cubic ZrO2 (Fm-3m), at 2.5 GPa | WC | computed band gap 3.28 eV; vs experiment: ZrO2 (cubic fluorite, Fm-3m) at ambient pressure: band gap = 5.8 eV (indirect)
InGaN2 (P4/mmm), at 5 GPa | PBE | computed band gap 0.00 eV; vs experiment: In0.5Ga0.5N (alloy, wurtzite, P63mc): band gap = 1.75 eV (film, 295 K, optical absorption)
TiO2 (Pnma, orthorhombic) | GW (G₀W₀@PBEsol) | computed band gap 5.13 eV; vs experiment: TiO2 (phase not stated): band gap = 3.0 eV (bulk)
Al2Ga3InAs6 (P3m1, trigonal) | HSE06@PBE | computed band gap 0.98 eV
Al3Ag (Pm-3m, cubic) | revPBE | computed band gap 0.00 eV
Al2CO (F-43m, cubic) | r2SCAN (remark: doubtful: the gap is so narrow that the bands may be crossed or inverted) | computed band gap 0.12 eV
ordered Sc0.8Ga0.2N (C2/m, monoclinic) | PBE | computed band gap 0.40 eV
NiCo3Fe4 (I4/mmm, tetragonal) | rVV10 | computed band gap 0.00 eV
Pb2MgTeO6 (I4/mmm, tetragonal) | PBE | computed band gap 2.25 eV
W3HfC2 (P6_3/mmc, hexagonal) | PBEsol | computed band gap 0.00 eV
Pt2Mo-type Ni2V (Immm, orthorhombic), -1.5% (100) biaxial strain | MS2 | computed band gap 0.00 eV
HfSSe (P21/m), -0.8% uniaxial strain along [001] | PBE | computed band gap 0.49 eV
BiMg2Br (R3m, rhombohedral) | LDA (VWN) | computed band gap 0.00 eV
ordered Ga0.5Al1.5O3 (R32, rhombohedral), R32-type order, 38% pairs of dissimilar atoms | HSE06@PBE | computed band gap 6.42 eV; vs experiment: Ga0.5Al1.5O3 (alloy, R-3c): band gap = 7.88 eV (film, XPS energy-loss onset)
γ-CuI (F-43m, cubic), zinc-blende starting geometry | GW (G₀W₀@LDA) | computed band gap 2.12 eV; vs experiment: band gap = 2.95 eV (sphalerite, 298 K, direct)
Ga2CrMn (Fm-3m, cubic), under +2.25% shear between [110] and [001] | LDA | computed band gap 0.00 eV
ZrNbO4 (P-4m2, tetragonal), +2.4% (001) biaxial strain | PBE | computed band gap 0.00 eV
Ca2Mg4AsBi3 (Cm, monoclinic) | PBE+D3(BJ) | computed band gap 0.45 eV
HfZr2O6 (I4/mmm, tetragonal) | HSE06@PBE | computed band gap 5.41 eV
ordered Mg0.5Zn0.5O (R-3m, rhombohedral), +2% equibiaxial strain in (0001), other strain components zero | HSE06@PBE | computed band gap 3.90 eV; vs experiment: Mg0.5Zn0.5O (alloy): band gap = 4.5 eV (film)
zinc-blende GaSb (F-43m, cubic) | revPBE+D3(BJ) | computed band gap 0.00 eV; vs experiment: band gap = 0.7 eV (cubic, 300 K)
ordered Cd0.5Zn0.5S0.5Se0.5 (P3m1, trigonal), at 1 GPa | r2SCAN | computed band gap 1.17 eV; vs experiment: Cd0.5Zn0.5S0.5Se0.5 (wurtzite, P63mc): band gap = 2.45 eV (film, 300 K, optical transmission)
4H-SiC (P63mc) | HSE06@PBE | computed band gap 3.18 eV; vs experiment: band gap = 3.3 eV (4H)
NiTeSe (P3m1, trigonal), under uniaxial strain of +2% in the [0001] direction | r2SCAN | computed band gap 0.00 eV